Simulation summary

monoclinic In7P2As4Sb (Cm, monoclinic), Ga atom occupying an In lattice site (Ga(In)) (site 7 of 7), substituted fraction x = 1/21 | TM | calculated E_LUMO − E_HOMO: 0.000 eV
beta′-MoO3, Zr atom occupying a Mo lattice site (Zr(Mo)) (site 2 of 2), substituted fraction x = 1/8 | PBEsol (remark: doubtful: the moment doesn't fit the electron count, so bands are partly filled on this k-mesh) | total spin moment per cell: 1.333 μB | maximum local spin moment: 0.142 μB
Ruddlesden–Popper K2NiF4(001) surface, 6.5 Å thick | r²SCAN (remark: not the ground state) | surface energy per unit area: 0.22 J/m²
Sn2SSe3 (R-3m) | rev-vdW-DF2 | ΔEf: -0.37 eV/atom
tetragonal Ba2LiAgCu2As4 (P-4m2, tetragonal) | r²SCAN | mass density: 6.404 g/cc | mean distance to the closest neighbouring atom: 2.735 Å | mean Ag–neighbor distance (4 nearest neighbors): 2.719 Å | mean Li–neighbor distance (4 nearest neighbors): 2.719 Å
tetragonal AgCuAl2Te4 (silver copper aluminum telluride) (I-42m, tetragonal) | HSE06 | unit cell dimension a: 6.085 Å | c-axis lattice parameter: 12.59 Å | mass density: 5.244 g/cc | mean distance to the closest neighbouring atom: 2.633 Å | shortest nearest-neighbor distance: 2.600 Å
hexagonal Ti6IrGe2 (titanium iridium germanide) (P-62m, hexagonal), neutral Ge vacancy (V(Ge)), supercell of 27 atoms | r²SCAN | DOS within ~0.4 eV of EF: 1.092 states/eV per atom
tetragonal W-Cr compound WCr(001) surface (P4/nmm, tetragonal), 12.0 Å thick | r2SCAN+rVV10 | work function Φ: 4.43 eV
K2CdPbO4 (P2/m), neutral K vacancy (site 1 of 2), 32-atom cell, from the pure elements | r²SCAN | energy of formation: 3.55 eV
γ2-Mn5Al8 (R3m), Mg substituting for Al (next to 9 Al and 3 Mn), 1 in 16 | r²SCAN (remark: doubtful: the reference from which the result counts may be unsound) | energy of substitution: 0.72 eV
tetragonal ZnCuS2 (zinc copper sulfide) (P-4m2, tetragonal) | LDA (remark: doubtful: the average over energy may be far from the value at the Fermi level itself, and can even change the other way) | DOS within ~0.4 eV of EF: 0.569 states/eV per atom
monoclinic CsRb2I3Br6 (C2/m, monoclinic) | r²SCAN | mean Cs–neighbor distance (8 nearest neighbors): 3.816 Å | mean Rb–neighbor distance (8 nearest neighbors): 3.748 Å
hexagonal β-CuCNS, Be atom occupying a Cu lattice site (Be(Cu)), substituted fraction x = 1/8 | HSE06 | calculated largest gap near EF: 2.540 eV | calculated E_LUMO − E_HOMO: 0.000 eV | maximum local spin moment: 0.161 μB; vs measured: undoped CuCNS (P63mc): band gap 3.6 eV
hexagonal BaHf3N4 (barium hafnium nitride) (P63/mmc, hexagonal), C atom occupying a N lattice site (C(N)) (3-fold site), substituted fraction x = 1/24 | r²SCAN | unit cell dimension a: 3.277 Å | c-axis lattice parameter: 23.28 Å | mean distance between the dopant and its 3 nearest neighbours: 2.187 Å | per-atom volume change ΔV/V0: 0.482 %
TaPt (P4/mmm) | MACE-MPA-0 (machine-learned potential) | modulus of rigidity (Hill average): 109.6 GPa | Young's modulus E in the Hill approximation: 289.1 GPa | elastic stiffness c11: 416.0 GPa | elastic stiffness c12: 182.4 GPa | elastic stiffness c13: 182.6 GPa | elastic stiffness c33: 482.0 GPa
trigonal Hf4TaSe10 (hafnium tantalum selenide) (P-3m1, trigonal), Bi atom occupying a Hf lattice site (Bi(Hf)) (site 1 of 2), 25% Bi substitution | HSE06+D3(BJ) | DOS within ~0.4 eV of EF: 0.217 states/eV per atom